Computed values

Calculations on LaCrSb3 (Pbcm) with PBE yield a largest single-site spin moment (m$_{max}$) of 2.570 μB. As measured, it has an ordered moment of 1.91 μB (single crystal, for Cr, 10 K, neutron diffraction).